Computed values

GGA-PBE run on B2 IrAl (space group Pm-3m), at 10 GPa finished: Voigt-Reuss-Hill Poisson ratio ν_VRH = 0.327, vL (polycrystal) = 5.500 km/s, vt (polycrystal) = 2.788 km/s, Debye temperature from elastic constants = 393.8 K
GGA-PBEsol run on B2 ZrRu (space group Pm-3m), +3% biaxial strain parallel to (001) finished: calculated density = 9.091 g/cm³, nearest-neighbor distance averaged over all atoms = 2.838 Å, shortest Zr–neighbor distance in the first coordination shell = 2.838 Å, maximum first-shell Zr–neighbour separation r_max = 2.838 Å, strain component in the direction normal to (001) = -1.917 %
GGA-PBEsol run on PbFCl-type SrFI finished: shear modulus (VRH average) = 13.86 GPa, Hill Young's modulus EH = 33.32 GPa, c11 = 65.79 GPa, c12 = 11.94 GPa, c13 = 12.65 GPa
GW (G0W0 from PBE) run on B1 lithium chloride finished: calculated electronic band gap = 9.26 eV; vs experiment: band gap = 9.4 eV
GGA-PBEsol run on TiAl₃ (titanium trialuminide) (space group Cmmm), same cell size and shape as CuAl₃ finished: electron-phonon interaction constant lambda = 0.299, mean free path le of conduction electrons at 300 K = 10.80 nm
PBEsol+U run on zincite (zinc(II) oxide), +1.6% biaxial strain parallel to (0001) finished: me* = 0.17 m0; vs experiment: unstrained ZnO (wurtzite, P63mc): electron mass = 0.24 m_e
r2SCAN meta-GGA run on CaGaSiH (space group P3m1) finished: atomic volume = 17.1 A^3/atom; vs experiment: volume = 17.26 Å³/atom (diffraction)
AM05 run on antifluorite lithium sulphide, +2.4% biaxial strain parallel to (111) finished: mh* (harmonic average over directions) = 0.745 m0, total energy per atom referenced to zero strain = 4.871 meV per atom, mean biaxial stress (tension positive) = 2.024 GPa
PBE0@PBE run on NaNCO (space group R3m), (0001) biaxial strain, ε∥ = +1.5%, ε⊥ = 0 finished: calculated electronic band gap = 6.66 eV
r2SCAN+rVV10 run on zinc-blende gallium(III) arsenide (space group F-43m), P = 4 GPa finished: me* = 0.07 m0; vs experiment: GaAs (F-43m) at ambient pressure: electron mass = 0.067 m_e (bulk)
GGA-PBEsol run on TaIrNiAl (space group P4mm) finished: electronic density of states near the Fermi level (within about 0.2 eV) = 0.548 states/eV per atom, average Fermi velocity = 4.924 10⁵ m/s, shear modulus (VRH average) = 112.9 GPa, Hill Young's modulus EH = 291.5 GPa, c11 = 372.2 GPa, c12 = 156.5 GPa
GGA-PBE run on LuBi2O4I (space group P4/mmm) finished: atomic volume = 19.0 A^3/atom; vs experiment: volume = 17.89 Å³/atom (diffraction)